Computed values

1. SrMn2Cl6 in P-31m: PBEsol minimum optical phonon frequency ω_min at the Γ point (imaginary modes negative) 56.91 cm-1
2. tetragonal NbPtAl₂ in P4/mmm, tetragonal: PBEsol incompressibility 176 GPa
3. RbKNaAs in F-43m: PBEsol directionally averaged hole effective mass (harmonic mean) 0.250 mₑ, shear modulus (VRH average) 7.00 GPa, VRH Young's modulus 18.64 GPa, elastic constant C11 29.45 GPa, elastic constant C12 12.82 GPa
4. tetragonal Pb₂FeO₂F₂ in I4/mmm, tetragonal: PBEsol N(E) within ~0.2 eV of EF 0.320 states/eV per atom, degree of spin polarisation around EF -73.00 %, shear modulus (VRH average) 34.72 GPa, VRH Young's modulus 92.76 GPa, elastic constant C11 130.8 GPa, elastic constant C12 68.42 GPa
5. rhombohedral CdAl₄P₄Te in R3m, rhombohedral: HSE06 calculated minimum direct band gap 1.635 eV
6. rhombohedral Sb₂S₂Se in R3̄m, rhombohedral, at 4.5 GPa: HSE06+D3(BJ) calculated Eg 0.3 eV [measured: Sb2S2Se (alloy, Pnma): band gap 1.42 eV (film, optical transmission)]
7. hexagonal Sc₂TaZn₆ in P6/mmm, hexagonal: PBEsol (remark: without LO-TO splitting) highest-frequency Γ mode without LO–TO splitting 256 cm-1
8. tetragonal aluminium thiophosphate (AlPS₄) in I4̄, tetragonal: rev-vdW-DF2 ΔEf -0.7 eV atom⁻¹